With GAM, we obtain for SnAg₄ (C2/m) (+3.6% biaxial strain in the (100) plane) a theoretical band gap of 0.00 eV.

Calculations on AlGa₂B₂P₅ (R3m) with HSE06 hybrid DFT yield a theoretical band gap of 1.39 eV.

Calculations on CS₁₄ (R3̄m) with r2SCAN0 yield a theoretical band gap of 4.31 eV.

Calculations on InAu₂BS₄ (I4̄) (on the lattice of Ag2InBS4) with WC yield a theoretical band gap of 0.00 eV.

Calculations on Bi₂O₂Te (I4/mmm) with HSE06 hybrid DFT yield a theoretical band gap of 0.31 eV.

Calculations on Cu₂AgPTe₄ (I4̄2m) with r2SCAN meta-GGA (remark: doubtful: the gap is so narrow that the bands may be crossed or inverted) yield a theoretical band gap of 0.04 eV.

Calculations on Cd4S2SeTe (P-4m2) with HSE06 hybrid DFT yield a theoretical band gap of 1.38 eV.

With r2SCAN meta-GGA, we obtain for NiPtHf₂Si₄ (Pm) (+0.75% biaxial strain in the (001) plane) a theoretical band gap of 0.00 eV.

With HSE06 hybrid DFT, we obtain for MnGeO₃ (R32) (remark: not the ground state) a theoretical band gap of 1.77 eV.

Calculations on Ta7Ni (I4/mmm) (at 1.5 GPa) with optB88-vdW yield a theoretical band gap of 0.00 eV.

With TM, we obtain for PdBa (Pnma) a theoretical band gap of 0.00 eV.

With DFT-LDA, we obtain for CuSn₆Te₂ (P6̄2m) a theoretical band gap of 0.00 eV.

Measurements on AlAgO2 (R-3m) find a band gap of 3.2 eV (3-layer polytype, powder, diffuse reflectance). With TASK, we obtain for delafossite AlAgO₂ (R3̄m) a theoretical band gap of 2.39 eV.

With rev-vdW-DF2, we obtain for W3MoSe6Te2 (Pmm2) a theoretical band gap of 0.77 eV.

Calculations on ordered MgSn₀.₅Si₀.₅N₂ (Aem2) with HSE06 hybrid DFT yield a theoretical band gap of 2.80 eV.

Calculations on SnPu₃ (P4mm) (+1.5% biaxial strain in the (100) plane) with HSE03 yield a theoretical band gap of 0.00 eV.